Calculated properties

SiGe (P-3m1), +4.5% biaxial strain in the (0001) plane
functional: LAK
computed bandgap energy: 0.18 eV
lab value: Si0.5Ge0.5 (alloy, amorphous): optical gap 1.45 eV (film, hydrogenated a-Si,Ge:H, about 50 at.% Ge, glow discharge, Tauc plot)

Zn7SeSTe5 (#8)
functional: SCAN
computed bandgap energy: 1.33 eV

BaGeO3 (#155)
functional: HSE06@PBE
computed bandgap energy: 2.05 eV

Ge3Si3N8 (C2), +1.2% biaxial strain in the (010) plane
functional: PBE0@PBE
computed bandgap energy: 4.81 eV

ordered W0.75Mo0.25S0.5Se1.5 (#156), uniaxially strained by -2.4% along [11-20]
functional: GFN1-xTB (tight binding)
computed bandgap energy: 1.11 eV

ordered BaZr0.5Ti0.5O3 (#123), uniaxially strained by +4.5% along [001]
functional: DFT (PBEsol)
computed bandgap energy: 1.90 eV
lab value: unstrained BaZr0.5Ti0.5O3 (alloy, Pm-3m): band gap 3.3 eV (diffuse reflectance)

Zn6AuNi5 (#47), +1% (100) biaxial strain
functional: r2SCAN meta-GGA
computed bandgap energy: 0.00 eV

In5Al2GaSe8 (C2), on the lattice of In5Al2GaTe8
functional: PBE0
computed bandgap energy: 1.59 eV

ordered Li2HfSi0.5Ge0.5O5 (#115)
functional: DFT (PBEsol)
computed bandgap energy: 4.75 eV

ordered GaTe0.5S0.5 (#69), at p = 4.5 GPa
functional: DFT (PBEsol)
computed bandgap energy: 0.00 eV

ordered AlP0.5As0.5 (#160), using the Ga2PAs cell parameters
functional: PBE+SOC
computed bandgap energy: 1.25 eV

NiPtCo (#44), -1% (001) biaxial strain
functional: DFT (PBE)
computed bandgap energy: 0.00 eV

ordered In0.5Ga0.5S0.5Se0.5 (#156), +3.6% (0001) biaxial strain
functional: r2SCAN+D4
computed bandgap energy: 0.45 eV

GaAlSe3 (R-3)
functional: DFT (PBE)
computed bandgap energy: 0.00 eV

GaScMg3O6 (#160), [1-100]–[0001] shear strain: +1.5%
functional: DFT (PBE)
computed bandgap energy: 2.68 eV

monoclinic HfO2, +4.5% (001) biaxial strain
functional: PBE0@PBE
computed bandgap energy: 6.50 eV
lab value: unstrained HfO2 (monoclinic, P21/c): band gap 5.8 eV